Calculated properties

Formula  Space group  Case  lab value  Theory  Calculated energy band gap [eV]
orthorhombic O5 S1 Ti1  Pnma  under 6 GPa pressure  -  PBEsol0  4.50
Rb2PbCdBr6  P4/mmm  on the lattice of Rb2PbCdCl6  -  rVV10  0.00
SnSi2O6  C2  +1% uniaxial strain along [001]  -  HSE06@PBE  5.22
SrCa2F6  P-3m1  -3.6% biaxial strain in the (0001) plane  -  GW (G₀W₀@PBE)  10.54
AgSeVO5  Pbcm  -  -  LDA  0.35
rhombohedral ordered Mg₀.₅Cd₀.₅S  R3m  +1.5% biaxial strain parallel to (10-10)  -  HSE06@PBE  2.76
Ga2PAs  Cmm2  -3% uniaxial strain along [100]  unstrained Ga2PAs (alloy, F-43m): band gap 2.0 eV (300 K)  HSE06@PBE  1.71
SnGeSi2O8  Immm  +3% shear strain between [001] and [100]  -  PBE  1.83
trigonal ordered WSe₀.₅Te₁.₅  P3m1  -  -  LDA  0.71
orthorhombic Ag1 Au1 O1  Cmme  under uniaxial strain of +1.6% in the [100] direction  -  PBE0@PBE  2.31
tetragonal Ca1 O3 Zr1  P4mm  using the PbZrO₃ cell parameters  -  HSE06@PBE  4.99
Hf3Zr2S10  P-3m1  +1.5% shear strain between [1-100] and [11-20]  -  vdW-DF  0.74